DFT results

1. uranium dioxide [No. 64]: r2SCAN+U shear modulus 87.3 GPa, Young's modulus of elasticity 228 GPa [experimental value: UO2 (Fm-3m): shear modulus = 85 GPa, Young's modulus = 221 GPa (isotropic average of measured elastic constants)]
2. wakefieldite-(Nd) (neodymium vanadate), element: Li: DFT-r2SCAN (remark: 4f levels left out) mean binding energy of lithium in the interstices 1.27 eV atom⁻¹, V_avg for Li intercalation 1.27 V, volume increase of the Li-filled structure relative to the unfilled host 4.1 %, lithium uptake in atoms per formula unit 1, energy above competing phases after full Li insertion 54 meV/atom
3. Th2NF5 [I41/amd]: DFT-HSE06 computed direct gap Eg^dir 5.18 eV
4. Sr2FeTaO6 [No. 87]: r2SCAN+U volumetric mass density 6.73 g cm⁻³, energy relative to competing phases -48 meV/atom
5. SrGaCl [No. 164]: r2SCAN+rVV10 cell volume per atom 28.3 Å^3/atom
6. Li2TcCl6 [No. 12]: DFT-r2SCAN net spin moment 0.00 μB per atom
7. lithium metaborate [No. 33]: r2SCAN, at 300 K with vibrations r2SCAN volume at 300 K including vibrational effects 7.30 Å^3/atom [experimental value: LiBO2 (P21/c): volume = 9.26 Å³/atom (diffraction)]
8. Sr7Pt3 [P63mc]: DFT-PBEsol formation enthalpy -0.56 eV atom⁻¹
9. Zr4I5Br3 [No. 6]: HSEsol computed band gap 0.65 eV
10. Li5SeS2 [C2/m]: DFT-HSE06 computed direct gap Eg^dir 2.88 eV
11. TlTaS3 [No. 186]: DFT-HSE06 computed direct gap Eg^dir 0.54 eV [experimental value: TlTaS3 (chain structure of edge-sharing double octahedra, Pnma): band gap = 0.78 eV (powder, optical measurement)]
12. NaBa11Nd6Zn36 [No. 44]: DFT-r2SCAN cell volume per atom 24.8 Å^3/atom
13. RbFe(CO3)2 [No. 166]: DFT-r2SCAN cell volume per atom 12.7 Å^3/atom
14. Ti6WB2 [Cmmm]: DFT-r2SCAN largest site-resolved magnetic moment 0.59 μ_B, magnetic polarization J 0.00 T, unsigned degree of spin polarisation at EF 0.0 %, magnetic energy difference ΔE = E_other − EFM (lowest-energy other order) -4 meV per magnetic atom
15. CaPt6C3 [P-6m2]: DFT-r2SCAN net spin moment 0.00 μB per atom
16. CsMn2Sb2 [No. 164]: DFT-r2SCAN cell volume per atom 32.4 Å^3/atom